In experiments on Al2CoO4 (Fd-3m), the band gap is 3.9 eV (powder, nanostructure, diffuse reflectance). When a gold dopant on a cobalt site in Al2CoO4 spinel (1 out of 4) is calculated with HSE06 hybrid DFT, the calculated max. energy gap near E_F is 3.013 eV, the calculated E_gap (HOMO-LUMO) is 0.000 eV, the total spin magnetic moment of the cell is 2.001 Bohr magnetons and the maximum local spin moment is 2.691 Bohr magnetons.

We ran DFT-LDA on a tin dopant on a cadmium site in rhombohedral cadmium zinc oxide (CdZnO2) (space group R3m) (Sn doping level: 25%) and found that its calculated max. energy gap near E_F is 0.513 eV and its calculated E_gap (HOMO-LUMO) is 0.513 eV.

We ran DFT-LDA on a copper dopant on a magnesium site in orthorhombic MgCd3S2Se2 (space group Cmm2) (1 out of 4) and found that its calculated max. energy gap near E_F is 0.803 eV and its calculated E_gap (HOMO-LUMO) is 0.000 eV.

Experimentally, undoped ZnS (zincblende, F-43m) has a band gap of 3.66 eV (300 K). When a neutral S-on-Zn antisite in zinc-blende ZnS (space group F-43m) (32-atom cell) is calculated with BLYP+D3(BJ), the calculated max. energy gap near E_F is 1.518 eV and the calculated E_gap (HOMO-LUMO) is 1.518 eV.

Experimentally, undoped TiO2 (rutile, P42/mnm) has a band gap of 3.0 eV. We ran mBJ on a neutral oxygen self-interstitial in rutile TiO2 (space group P4_2/mnm) (supercell size: 24 atoms) and found that its calculated max. energy gap near E_F is 2.926 eV and its calculated E_gap (HOMO-LUMO) is 2.926 eV.

We ran HSE06@PBE on a mercury dopant on a cadmium site (site 3 of 4) in rhombohedral Cd6Se5Te (space group R3) (1 out of 12) and found that its calculated max. energy gap near E_F is 1.304 eV and its calculated E_gap (HOMO-LUMO) is 1.304 eV.

We ran DFT (PBEsol) on Cd2ZnTe3 (space group Cm) and found that its calculated max. energy gap near E_F is 0.761 eV and its calculated E_gap (HOMO-LUMO) is 0.761 eV.

When tetragonal gallium aluminum arsenide (Ga2AlAs3) (space group I-4m2) is calculated with r2SCAN meta-GGA, the calculated max. energy gap near E_F is 1.047 eV and the calculated E_gap (HOMO-LUMO) is 1.047 eV.

We ran r2SCAN meta-GGA on a sheet of As2Te3 and found that its calculated max. energy gap near E_F is 1.494 eV and its calculated E_gap (HOMO-LUMO) is 1.494 eV.

When a neutral Cs vacancy (site 2 of 2) in Cs3HF2 (space group Immm) (30-atom cell) is calculated with MS2, the calculated max. energy gap near E_F is 3.946 eV and the calculated E_gap (HOMO-LUMO) is 0.000 eV.

When N substituting for O (site 2 of 2) in Na2AgCuO4 (space group P-1) (1 in 12) is calculated with SCAN, the calculated max. energy gap near E_F is 0.942 eV and the calculated E_gap (HOMO-LUMO) is 0.942 eV.

We ran DFT-LDA on ScNbCo2Sb2 (space group R3m) and found that its calculated max. energy gap near E_F is 0.942 eV and its calculated E_gap (HOMO-LUMO) is 0.942 eV.

When monoclinic zirconium titanium oxide (ZrTi3O8) (space group Pm) is calculated with HSEsol, the calculated max. energy gap near E_F is 4.446 eV and the calculated E_gap (HOMO-LUMO) is 4.446 eV.

We ran HSEsol on 4H-Ge (space group P6_3/mmc) and found that its calculated max. energy gap near E_F is 0.587 eV and its calculated E_gap (HOMO-LUMO) is 0.587 eV.

We ran HSEsol on monoclinic Sn2GeSiO8 (space group P2/m) and found that its calculated max. energy gap near E_F is 3.276 eV and its calculated E_gap (HOMO-LUMO) is 3.276 eV.

We ran r2SCAN meta-GGA on trigonal indium aluminum nitride (InAl2N3) (space group P3m1) and found that its calculated max. energy gap near E_F is 0.910 eV and its calculated E_gap (HOMO-LUMO) is 0.910 eV.